ordered MgSn₀.₅Ge₀.₅S₃ (R3) by HSE06+D3(BJ) -> calculated Eg^dir 2.313 eV
LN-type zinc metatitanate, +2.25% shear strain between [0001] and [1-100] by GLLB-SC -> calculated Eg^dir 5.059 eV; vs experimental value: unstrained ZnTiO3 (R-3): band gap = 3.06 eV
ScGe₃O₆H₃ (R3m), at 3 GPa by PBE0 -> calculated Eg^dir 3.913 eV
Ba₃GaO₄F (I4/mcm) by r²SCANh -> calculated Eg^dir 5.640 eV
C15H10O2 (P-1), at 1.5 GPa by HSE06+D3 -> calculated Eg^dir 2.413 eV
Ag₃AsSe₃ (R3c), +0.75% biaxial strain in the (0001) plane by DFT-PBEsol -> calculated Eg^dir 0.853 eV
C₆H₁₄Fe₂N₄O₄Te₂ (P1̄) by mTASK -> calculated Eg^dir 2.053 eV
C₃H₉ClSn (P2₁/m) by PBE0 -> calculated Eg^dir 6.790 eV
C₁₃H₁₂N₂O₂ (P1̄), at 2 GPa by DSH -> calculated Eg^dir 4.968 eV
Ca₂Ag₂ZrSe₄S (Cm), on the lattice of Sr2Ag2ZrSe4S by hybrid DFT (HSE06) -> calculated Eg^dir 1.558 eV
Rb₂I₃BrF₂ (I4mm), on the lattice of Cs2I3BrF2 by hybrid DFT (HSE06) -> calculated Eg^dir 2.365 eV
Rb3TaSeTe3 (R3m) by revM11 -> calculated Eg^dir 6.383 eV
PbH4 (C2/c), at 2 GPa by rev-vdW-DF2 -> calculated Eg^dir 3.237 eV
carbon dioxide (Pnma), at 0.5 GPa by HSE06+D3 -> calculated Eg^dir 8.498 eV, directional harmonic mean hole mass ⟨1/mh*⟩⁻¹ 3.722 m_e
ordered Cd₀.₅Zn₀.₅Se₀.₈₇₅Te₀.₁₂₅ (Pmm2) by hybrid DFT (HSE06) -> calculated Eg^dir 1.604 eV
PbPtO₄ (P2/m) by hybrid DFT (HSE06) (remark: doubtful) -> calculated Eg^dir 1.707 eV
Sn3SiO8 (I-42m), on the lattice of Zr3SiO8 by AM05 -> calculated Eg^dir 1.332 eV
C₂₀H₁₄N₂S₆ (P2₁/c) by rVV10 -> calculated Eg^dir 0.769 eV
Ca₂OF₂ (P3̄m1) by DSH -> calculated Eg^dir 8.789 eV
RbAgHgS₂ (I4̄m2) by mBEEF -> calculated Eg^dir 0.781 eV
Ba₅As₂OSe (P4/mmm), on the lattice of Ba5Sb2OSe by hybrid DFT (HSE06) -> calculated Eg^dir 1.316 eV, isotropic shear modulus μ (Hill approximation) 19.83 GPa, E_Hill 48.19 GPa, elastic constant C11 63.04 GPa, elastic constant C12 9.70 GPa, elastic constant C13 14.82 GPa
C₆H₆N₄O₂ (P1̄) by r²SCAN+D3(BJ)-ATM -> calculated Eg^dir 2.798 eV
SiGe₅O₁₂ (Cm), at 1.5 GPa by DFT-PBEsol -> calculated Eg^dir 3.584 eV
Sr2CuGaO3S (P4/nmm), +1.8% shear strain between [001] and [110] by PBEsol+D3 -> calculated Eg^dir 0.648 eV; vs experimental value: unstrained Sr2CuGaO3S (P4/nmm): band gap = 2.43 eV (powder, diffuse reflectance)